Simulation summary

## Co4Ag5Sn3 [P3m1]
MACE-MPA-0 (machine-learned potential) results
atomic volume: 16.5 Å^3/atom

## Ta2Co [I4/mcm]
DFT-PBE results
atomic volume: 15.5 Å^3/atom
lab value: volume = 15.49 Å³/atom (diffraction)